Computed values

Calculations on KO (P6̄2m, hexagonal) with r2SCAN meta-GGA yield an atomic volume of 17.9 Å³/atom. When KO (Cmce) is measured, the volume is 19.10 Å³/atom (diffraction).
With r2SCAN meta-GGA, we obtain for CaAg₂La (Fm3̄m, cubic) (using the CaMg₂La cell parameters) a mean NN distance of 3.443 angstrom and an average distance from the Ag site to its 8 nearest neighbors of 3.443 angstrom.
With DFT (PBEsol), we obtain for LaBiIn₂O₆ (Imm2, orthorhombic) a CBM effective mass of 0.91 m_0.
Calculations on ordered Ti₀.₅Hf₀.₅C (R3̄m, rhombohedral) with LAK yield a density of states N(E) averaged over approximately EF ± 0.2 eV of 0.118 states/eV per atom.
Calculations on TiFeIrZn (F4̄3m, cubic) with r2SCAN meta-GGA (remark: doubtful) yield a net magnetic moment μ of 0.41 Bohr magnetons per atom.
With OFR2, we obtain for CaO (Cmcm, orthorhombic) an E_form of -2.95 eV/atom. As measured, CaO (Fm-3m) has a formation enthalpy of -145 kcal/mol, or -3.144 eV/atom.
With DFT (PBEsol), we obtain for BaScHg₂Al₂ (P3̄m1, trigonal) a C33 of 84.79 GPa, a C44 of 29.03 GPa, a Voigt-Reuss-Hill Poisson ratio ν_VRH of 0.241, a polycrystalline longitudinal elastic wave velocity vl of 3.830 km/s, an aggregate shear-wave velocity VS of 2.237 km/s and a Debye temperature derived from elastic moduli of 254.6 K.
Calculations on Ag2CdSiS4 (Pmn21) (-0.8% biaxial strain in the (010) plane) with DFT (PBEsol) yield an atomic volume of 21.4 Å³/atom.